First-principles data

GW (G0W0@PBE) run on Zn4S3Se in P3m1 finished: calculated direct gap Eg,dir = 2.748 eV
PBE+D3(BJ) run on selenium dioxide in Pmc2₁, no. 26, (001) in-plane biaxial strain of -1% finished: longest Se–X distance (X = first-shell neighbor) = 1.831 Å, εzz (z normal to the (001) plane) = 1.106 %
PBE run on Nb₄W₂Co₇ in R-3m, no. 166 finished: largest single-site spin moment (m_max) = 0.500 μB
PBEsol run on HfTiSe4 in Pc finished: Debye temperature from elastic wave velocities = 245.7 K
PBEsol run on Sc₂Ga₂SiO₈ in C2/m, no. 12 (remark: doubtful) finished: mh* (harmonic average over directions) = 4.427 m₀
optB88-vdW run on Ba3SnS4 in Pm-3m finished: calculated band-gap energy = 1.20 eV
PET-OMAD-S (machine-learned potential) run on Ga2AlN3 in P3m1, P3m1 order with 17% unlike pairs finished: E − E(P3m1 order, 33% unlike pairs) = -0.190 meV per atom
PBEsol run on anatase-type tin dioxide finished: polycrystalline shear modulus in the Voigt-Reuss-Hill approximation = 50.14 GPa, aggregate Young's modulus Y (VRH) = 135.5 GPa, ν (Hill average) = 0.352, polycrystalline P-wave velocity = 6.008 km/s, polycrystalline transverse sound velocity = 2.874 km/s, Debye temperature from elastic wave velocities = 401.7 K; vs experimental value: SnO2 (P42/mnm): shear modulus = 101.8 GPa (single crystal, average of measured elastic constants), Young's modulus = 236 GPa (298 K), Poisson's ratio = 0.291 (polycrystal, 293 K), longitudinal speed of sound = 7.05 km/s; SnO2 (cassiterite, P42/mnm): transverse speed of sound = 3.4 km/s; SnO2 (rutile, P42/mnm): Debye temperature = 554.8 K (298 K, from elastic constants, Hill average of measured single-crystal constants)
PET-OMat-S (machine-learned potential) run on ordered Mg₀.₇₅Zn₀.₂₅S₀.₂₅Se₀.₇₅ in R3m, no. 160 finished: bulk modulus B = 49 GPa
PET-MAD-S 1.6 (machine-learned potential) run on La₂TiN₂S₂ in P-6m2, no. 187 (remark: without LO-TO splitting) finished: maximum zone-center phonon frequency (no LO-TO splitting) = 487 cm-1
LDA run on manganese selenide in F-43m, no. 216, ferromagnetic (111) planes stacked antiferromagnetically finished: magnetic moment = 0.00 μB/atom
PBE+rVV10L run on HfWO₄ in P4/mmm, no. 123 finished: electronic density of states near the Fermi level (within about 0.2 eV) = 0.742 states/eV per atom
revPBE run on TaNi₃GeSi₃ in Pm, no. 6 (remark: doubtful: it includes the strain energy of another functional's geometry) finished: formation energy per atom = -0.25 eV/atom
EAM (force field) run on silver in Fm-3m, no. 225, under uniaxial strain of +1% in the [001] direction finished: mean atomic volume = 17.1 A^3/atom; vs experimental value: unstrained Ag (Fm-3m): volume = 17.05 Å³/atom (293 K, diffraction)
PBE run on AlWMo in Imm2, no. 44, P = 16 GPa finished: electronic density of states near the Fermi level (within about 0.2 eV) = 0.597 states/eV per atom, average Fermi velocity = 5.125 10⁵ m/s
r2SCAN run on Cs₆FeGe₂O₈ in P-1, no. 2 finished: largest single-site spin moment (m_max) = 3.620 μB
PBE+D3 run on AlBAs₂ in P-6m2, no. 187 finished: calculated band-gap energy = 0.00 eV
PBEsol run on TiSnSi₂O₈ in P3, no. 143, P3-type order, 50% pairs of dissimilar atoms (remark: doubtful: it includes the strain energy of another functional's geometry) finished: formation energy per atom = -2.50 eV/atom
r2SCAN run on breithauptite (nickel antimonide) in P6₃/mmc, no. 194 finished: electronic density of states near the Fermi level (within about 0.2 eV) = 0.452 states/eV per atom, average Fermi velocity = 6.592 10⁵ m/s
r2SCAN run on Co₂NF in R3m, no. 160 finished: average Fermi velocity = 2.863 10⁵ m/s, largest single-site spin moment (m_max) = 2.034 μB
LDA run on CrTaS₄ in P-6m2, no. 187 (remark: doubtful: a missing or small moment may come from starting with too little spin, or none) finished: electronic density of states near the Fermi level (within about 0.2 eV) = 0.435 states/eV per atom
LDA run on 2H delafossite copper gallium oxide finished: mean atomic volume = 10.7 A^3/atom; vs experimental value: CuGaO2 (R-3m): volume = 11.32 Å³/atom (diffraction)
RPBE run on ordered AlTa₀.₅Nb₀.₅S₄ in C2, no. 5, +3% equibiaxial strain in (001), other strain components zero (remark: doubtful) finished: mh* (harmonic average over directions) = 1.311 m₀
SevenNet-l3i5 (machine-learned potential) run on ordered LiAuSnSb₁.₅As₀.₅ in Fmm2, no. 42 finished: bulk modulus B = 43 GPa